Computed values

mBJ run on trigonal O6 Sr1 Te1 Zr1 (P312) (remark: doubtful) finished: hole mass (harmonic mean over directions) = 7.180 m_e
HSE06+D3 run on monoclinic CH5NS2 (Pc), pressurized to 4 GPa finished: volume = 11 Å³ per atom
SCAN run on orthorhombic Hg1 Pb1 Se2 (Amm2) finished: density of states within about 0.2 eV of the Fermi level = 0.319 states/eV per atom, mean Fermi velocity = 4.115 10⁵ m/s
PBEsol run on rhombohedral Al2 Au2 Mg2 Sr1 (R-3m) finished: density of states within about 0.2 eV of the Fermi level = 0.531 states/eV per atom
r²SCAN run on Zr5Sb4 (P63/mcm), -3% biaxial strain in the (11-20) plane, other dimensions held finished: density of states within about 0.4 eV of the Fermi level = 0.535 states/eV per atom, energy relative to the unstrained cell = 35.41 meV/atom, mean in-plane stress, positive in tension = -9.149 GPa
LAK run on tetragonal Al3 As2 P1 (I-4m2) (remark: doubtful) finished: mean electron effective mass = 0.35 electron masses
r²SCAN run on CoPd2NiSi4 (Pm), -2% biaxial strain in the (001) plane finished: volume = 13 Å³ per atom
HSE06 run on monoclinic bismuth tetroxide (C2/c), (100) in-plane biaxial strain of -3% finished: theoretical band gap = 2.7 eV [measured: unstrained BiO2 (C2/c): optical gap 2.0 eV (at an unstated temperature)]
MACE-MPA-0 (machine-learned potential) run on rhombohedral Bi1 Mo1 N2 (R-3m) (remark: doubtful: it relaxed to a cell whose proportions differ from the given one's by over 8%; without LO-TO splitting) finished: highest zone-center phonon frequency = 349 cm⁻¹
r2SCAN+rVV10 run on Cr2MoTe6 (C2/m) (remark: doubtful) finished: net magnetic moment = 0.4 μB per atom
HSE06 run on monoclinic Co1 Hf3 Pd1 Si4 (Cm) finished: density of states within about 0.2 eV of the Fermi level = 0.328 states/eV per atom
r²SCAN run on rhombohedral ordered In0.875Ga0.125P0.625Sb0.375 (R3m), +1.5% biaxial strain in (0001), no Poisson relaxation finished: energy relative to the unstrained cell = 5.366 meV/atom, mean in-plane stress, positive in tension = 1.949 GPa
r2SCAN+D3(BJ) run on C40 titanium disilicide (P6222), (10-10) in-plane biaxial strain of +2% finished: volume = 14 Å³ per atom [measured: unstrained TiSi2 (Fddd): volume 14.14 Å³/atom (diffraction)]
PBEsol run on tetragonal Cs1 Na2 Se4 Ta1 (I-42m) finished: mean electron effective mass = 0.91 electron masses
PBEsol run on Y3Au2Ag3 (P-62m) finished: volume = 22 Å³ per atom
LDA run on monoclinic N2 Nb1 Zr1 (C2/m) finished: volume = 11 Å³ per atom